Calculated properties

1. Cd$_2$SrSb$_2$ [P$\bar{3}$m1]: HSEsol calculated bandgap energy 0.60 eV
2. V$_2$GeC MAX phase: vdW-DF-cx isotropic shear modulus 109 GPa, tensile modulus (isotropic) 275 GPa, effective isotropic Poisson ratio 0.265, elastic modulus C$_{11}$ 305 GPa, elastic modulus C$_{12}$ 133 GPa, elastic modulus C$_{13}$ 145 GPa
3. Hg$_3$Tl$_2$Te$_4$ [C2/c]: r2SCANh a-axis lattice constant 13.052 Å, b lattice parameter 7.381 Å, c-axis lattice parameter 14.283 Å, beta 116.94 °
4. terbium orthovanadate [I4$_1$/amd]: LDA V/N 12.9 Å^3/atom [expt.: volume 13.58 Å³/atom (diffraction)]
5. D022 tantalum trialuminide: HSE06, corrected for spin-orbit coupling E$_{form}$ -0.40 eV/atom [expt.: formation enthalpy -26.1 kcal/mol (298 K)]
6. scheelite-type hafnium germanate: LAK B$_0$ 235 GPa [expt.: bulk modulus 242 GPa]
7. alpha-strontium metatantalate: rVV10 E$_{form}$ -3.23 eV/atom
8. RhSb3 [Im-3], on the r2SCAN structure: HISS calculated bandgap energy 0.34 eV
9. rock-salt titanium(III) nitride [Fm$\bar{3}$m]: revPBE+D3 elastic modulus C$_{33}$ 683 GPa, elastic modulus C$_{44}$ 171 GPa, elastic modulus C$_{66}$ 171 GPa [expt.: C44 163 GPa (cubic)]
10. orthorhombic lanthanum rhodium oxide: HSE06 E$_{form}$ -2.31 eV/atom
11. cubic silver tungsten oxide, at the r2SCAN geometry: PBE0 calculated smallest direct gap 4.04 eV [expt.: band gap 3.21 eV (powder, diffuse reflectance)]
12. Cu3Au-type PbPd$_3$: HSE06 a-axis lattice constant 4.065 Å [expt.: a = 4.01 Å (L1_2 (AuCu3 type))]
13. LaIr3 [R-3m]: r2SCAN0 E$_{form}$ -0.66 eV/atom
14. CuSO4 [Pnma]: revPBE (remark: it relaxed far from the starting structure) ε$_s$ 10.5 [expt.: static permittivity 10.3 (298 K)]
15. Ti5Si3 [P63/mcm]: MS2 a-axis lattice constant 7.436 Å, c-axis lattice parameter 5.101 Å [expt.: a = 7.45, c = 5.12 Å (D8_8)]
16. barium manganese arsenide [I4/mmm]: r2SCAN+D4 (remark: in its own antiferromagnetic order) net spin moment 0.00 μB/atom
17. Ti$_2$Na$_2$As$_2$O [I4/mmm]: r2SCANh a-axis lattice constant 4.062 Å, c-axis lattice parameter 15.207 Å [expt.: a = 4.07, c = 15.288 Å (anti-K2NiF4 type)]
18. rock-salt lead sulphide: BLYP (remark: negative for an imaginary frequency, so the structure is unstable in this method) zone-center TO phonon frequency -49.6 cm-1 [expt.: zone-centre TO phonon 70 cm⁻¹ (far-infrared spectroscopy)]
19. perovskite lanthanum indium oxide, at the r2SCAN geometry: B3LYP calculated smallest direct gap 4.64 eV
20. hexagonal phosphorus(V) oxide [R3c]: r2SCAN+rVV10 V/N 13.6 Å^3/atom [expt.: volume 14.48 Å³/atom (diffraction)]
21. magnesium aluminium oxide spinel: rev-vdW-DF2 longitudinal sound velocity 9.54 km/s, v$_T$ 5.32 km/s, θ$_D$ 817 K [expt.: longitudinal speed of sound 9700 m/s, or 9.7 km/s (spinel, average value), transverse speed of sound 5.68 km/s (spinel), Debye temperature 850 K (spinel, single crystal)]
22. orthorhombic gadolinium ferrite: B3LYP (remark: in its own antiferromagnetic order) net spin moment 0.00 μB/atom [expt.: saturation moment per atom 0.0098 μB (orthoferrite, in a saturating field, weak ferromagnetic moment of canted antiferromagnet)]
23. Mn2ZnAs2 [P-3m1], on the r2SCAN structure: G0W0@HSE06 calculated smallest direct gap 1.36 eV
24. monoclinic nickel diphosphide: RPBE calculated smallest direct gap 0.42 eV [expt.: optical gap 0.73 eV (300 K, direct)]